Computed values

According to r²SCAN, Zr substituting for Nb (4-fold site) in SrNb5O8 in P4/m (1 in 10) has a unit-cell edge length a of 6.583 angstrom, a cell length c of 4.115 angstrom, an average distance from the dopant site to its 4 nearest neighbors of 2.171 angstrom and a lattice volume change on a per-atom basis of 0.780 %.
At the HSE level, a substitutional molybdenum impurity at the chromium site in CrO8Rb3 in I-42m (1 in 4) shows a unit-cell edge length a of 7.029 angstrom, a cell length c of 8.002 angstrom, an average distance from the dopant site to its 8 nearest neighbors of 2.003 angstrom and a lattice volume change on a per-atom basis of 1.313 %.
According to GGA-PBEsol, a substitutional zinc impurity at the nickel site in Cu8Ni4Sr in C2/m (1 in 8) has a unit-cell edge length a of 9.675 angstrom, a unit-cell parameter b of 8.388 angstrom, a cell length c of 4.739 angstrom, an average distance from the dopant site to its 10 nearest neighbors of 2.500 angstrom and a lattice volume change on a per-atom basis of 1.131 %.
At the HSE level, Ag2Al2SSe3 in C2 shows a unit-cell edge length a of 12.25 angstrom, a unit-cell parameter b of 5.976 angstrom, a cell length c of 5.904 angstrom, a density ρ of 4.691 g/cm³, an average distance from each atom to its closest neighbor of 2.391 angstrom and a β (conventional cell) of 118.1 degrees.
At the r²SCAN level, a substitutional cadmium impurity at the calcium site in Ca2PdSi3Zn4 in P-4m2 (1 in 8) shows a unit-cell edge length a of 4.050 angstrom, a cell length c of 10.79 angstrom, an average distance from the dopant site to its 16 nearest neighbors of 3.269 angstrom and a lattice volume change on a per-atom basis of -0.136 %.
At the GGA-PBEsol level, a substitutional bismuth impurity at the sulfur site (site 1 of 3) in diindium trisulfide (In2S3) in P-1 (1 in 18) shows a unit-cell edge length a of 3.924 angstrom, a unit-cell parameter b of 6.484 angstrom, a cell length c of 10.04 angstrom, an average distance from the dopant site to its 4 nearest neighbors of 2.979 angstrom and a lattice volume change on a per-atom basis of 6.781 %.
According to r²SCAN, CSbTi2 in R-3m has a unit-cell edge length a of 3.233 angstrom and a cell length c of 20.13 angstrom.
At the r²SCAN level, Al4In2PSb5 in P1 shows a unit-cell edge length a of 4.382 angstrom, a unit-cell parameter b of 7.593 angstrom and a cell length c of 11.56 angstrom.
According to r²SCAN, AgBaPdSr in F-43m has a unit-cell edge length a of 7.782 angstrom.
According to r²SCAN+rVV10, rhenium dioxytrifluoride (ReO2F3) in P2_1/c has a unit-cell edge length a of 5.363 angstrom, a unit-cell parameter b of 4.816 angstrom and a cell length c of 12.34 angstrom.
At the r²SCAN level, CuGaSn2O6 in R3 shows a unit-cell edge length a of 5.322 angstrom and a cell length c of 13.89 angstrom.
At the r²SCAN level, Ag2Ca3P4Zn2 in P-3m1 shows a unit-cell edge length a of 4.213 angstrom and a cell length c of 14.51 angstrom.
At the r²SCAN level, Cu2WO5 in C2/m shows a unit-cell edge length a of 9.543 angstrom, a unit-cell parameter b of 6.476 angstrom and a cell length c of 8.079 angstrom.
According to r²SCAN, a substitutional silver impurity at the gold site (next to 2 Ni and 6 Sn) in Au3CuNi2Sn6 in P-31m (1 in 9) has a unit-cell edge length a of 7.190 angstrom, a cell length c of 5.331 angstrom, an average distance from the dopant site to its 8 nearest neighbors of 2.804 angstrom and a lattice volume change on a per-atom basis of 0.057 %.
At the r²SCAN+D3(BJ) level, a substitutional phosphorus impurity at the tellurium site in MoSTe in Pnma (1 in 8) shows a unit-cell edge length a of 13.61 angstrom, a unit-cell parameter b of 3.319 angstrom, a cell length c of 5.735 angstrom, an average distance from the dopant site to its 3 nearest neighbors of 2.418 angstrom and a lattice volume change on a per-atom basis of -2.713 %.
At the r²SCAN level, Te substituting for S in chalcopyrite CuGaS2 in I-42d (1 in 16) shows a unit-cell edge length a of 5.367 angstrom, a cell length c of 10.60 angstrom, an average distance from the dopant site to its 4 nearest neighbors of 2.537 angstrom and a lattice volume change on a per-atom basis of 2.617 %.
At the r²SCAN level, LaCo4B4 in P42/n shows a unit-cell edge length a of 7.090 angstrom and a cell length c of 3.765 angstrom. Experiment gives it a = 7.151, c = 3.811 Å (298 K).
At the GGA-PBEsol level, Au6In3Sb2 in P2_1/c shows a unit-cell edge length a of 6.351 angstrom, a unit-cell parameter b of 7.508 angstrom, a cell length c of 9.853 angstrom, a density ρ of 12.51 g/cm³, an average distance from each atom to its closest neighbor of 2.751 angstrom and a β (conventional cell) of 90.43 degrees.
According to r²SCAN, a substitutional silicon impurity at the tin site in CuPdScSn in F-43m (1 in 8) has a unit-cell edge length a of 6.433 angstrom, an average distance from the dopant site to its 8 nearest neighbors of 2.570 angstrom and a lattice volume change on a per-atom basis of -1.447 %.
At the r²SCAN level, LiYbPb in P-6m2 shows a unit-cell edge length a of 4.868 angstrom, a cell length c of 10.82 angstrom, a density ρ of 8.687 g/cm³, an average distance from each atom to its closest neighbor of 2.960 angstrom and a min. internuclear distance of 2.811 angstrom. Measurements on it find a = 4.918, c = 10.921 Å (293 K, diffraction).
According to r²SCAN, Cd substituting for Ni in FePt2Ni in P4/mmm (25% Cd) has a unit-cell edge length a of 3.912 angstrom, a cell length c of 3.677 angstrom, an average distance from the dopant site to its 12 nearest neighbors of 2.780 angstrom and a lattice volume change on a per-atom basis of 3.985 %.
According to GGA-PBEsol, InO3Ta in C2/m has a unit-cell edge length a of 9.598 angstrom, a unit-cell parameter b of 8.273 angstrom, a cell length c of 8.328 angstrom, a density ρ of 7.005 g/cm³, an average distance from each atom to its closest neighbor of 2.000 angstrom and a β (conventional cell) of 99.61 degrees.
According to r²SCAN, In substituting for Ge in LaIr2SnGe in P4/nmm (1 in 8) has a unit-cell edge length a of 4.437 angstrom, a cell length c of 10.48 angstrom, an average distance from the dopant site to its 4 nearest neighbors of 2.649 angstrom and a lattice volume change on a per-atom basis of 0.869 %.
At the GGA-PBEsol level, a substitutional tin impurity at the antimony site (next to 2 S) in S3Sb4Te3 in P1 (1 in 12) shows a unit-cell edge length a of 7.157 angstrom, a unit-cell parameter b of 7.136 angstrom, a cell length c of 8.232 angstrom, an average distance from the dopant site to its 2 nearest neighbors of 2.550 angstrom and a lattice volume change on a per-atom basis of -2.203 %.